Simulation summary

| crystal | space group | system | functional | result | measured |
|---|---|---|---|---|---|
| monoclinic TaBiBa2O6 | - | Ge incorporated on the Ta sublattice, 1/4 substitution | B3LYP | calculated largest spacing between adjacent energy levels near the Fermi level 2.723 eV; calculated E_gap (HOMO-LUMO) 0.000 eV; maximum site-projected spin moment 0.073 μ_B | TaBiBa2O6 (R-3): band gap = 3.2 eV (film, 40 nm, optical absorption) |
| GaZn2Ag | P4/mmm, no. 123 | (110) surface plane, 7.2 Å slab | r2SCAN+D4+SOC | DOS near E_F (about ±0.2 eV) 0.274 states/eV per atom | - |
| VTeI | P2_1/m, no. 11 | - | PBEsol+SOC | maximum site-projected spin moment 1.981 μ_B; largest absolute orbital contribution to an atom's magnetic moment 0.009 μ_B | - |
| Ir2Si | Fm-3m, no. 225 | Pb incorporated on the Si sublattice, 1/8 substitution | SG4 | DOS near E_F (about ±0.4 eV) 0.852 states/eV per atom | - |